crystal  symmetry  case  lab value  functional  remark  result
Mg₂GeO₂Se₂  Cm, No. 8  -4.5% strain applied along the [010] axis  -  DFT (PBEsol)  doubtful  harmonic mean of the directional hole effective masses 1.319 m_0
RuNi₂Co  P3m1, No. 156  -  -  DFT (PBEsol)  -  mean density of states in a window of roughly ±0.2 eV centred on E_F 1.347 states/eV per atom; average band velocity magnitude at E_F 2.541 10⁵ m/s; spin polarization around the Fermi energy -34.19 %; maximum site-projected spin moment 1.391 μ_B; isotropically averaged Drude plasma energy 5.545 eV; in-plane Drude plasma frequency 5.908 eV
AlGaO₃  Cm, No. 8  (100)-plane biaxial strain: -0.75%  -  PET-OMat-S+D3(BJ) (machine-learned potential)  -  atomic volume 10.0 Å³/atom
NbTaO₅  Cmcm, No. 63  at a pressure of 2 GPa  -  DFT (PBE)  -  atomic volume 18.8 Å³/atom
AlBN₂  Pmmn, No. 59  at a pressure of 3 GPa  -  DFT (PBEsol)  -  computed E_g^dir 3.690 eV
GaInO₃  R3̄, No. 148  (0001)-plane biaxial strain: +1%  -  DFT (PBEsol)  -  CBM effective mass 0.17 m_0
GaCuSSe  Cc, No. 9  -  GaCuSSe (I-42d): optical gap = 1.92 eV (temperature not clearly stated, probably 77 K, absorption)  GLLB-SC  -  computed E_g^dir 1.600 eV
In2AlPSb2  Cm  +0.8% biaxial strain in the (001) plane  -  DFT (PBE)  -  cell length a 14.73 angstrom; b lattice parameter 4.440 angstrom; unit-cell parameter c 12.41 angstrom; density ρ 4.788 g/cm^3; ⟨d_NN⟩ 2.655 angstrom; shortest bond length from P to its first coordination sphere 2.443 angstrom
In2Ga3AlN6  P3m1  -  -  PET-MAD-S 1.6 (machine-learned potential)  without LO-TO splitting  highest optical phonon frequency at Γ 770 1/cm
SnZrSrBaO₆  F4̄3m, No. 216  -  -  HSE06@PBE  -  computed E_g^dir 6.082 eV
RhV₃Na₃O₈  C2/m, No. 12  -  -  PBE+U  -  magnetic moment 0.07 μ_B/atom
Pt₃WSi₄  Pm, No. 6  -  -  PET-OMAD-S (machine-learned potential)  -  atomic volume 14.8 Å³/atom
AlGaMgO4  R3m  -1.2% biaxial strain in the (11-20) plane  -  PET-MAD-S 1.6 (machine-learned potential)  -  atomic volume 10.2 Å³/atom
PtK₂F₄  I4/mmm, No. 139  -  -  DFT (PBEsol)  -  ΔE_f -1.90 eV atom⁻¹
AlB₅Sb₆  Pm, No. 6  -  -  PET-OMAD-S (machine-learned potential)  doubtful: it includes the strain energy of another functional's geometry  ΔE_f 0.40 eV atom⁻¹
FeTi₄S₈  C2/m, No. 12  -  volume = 17.82 Å³/atom (diffraction)  CHGNet 0.3.0 (machine-learned potential)  -  atomic volume 16.9 Å³/atom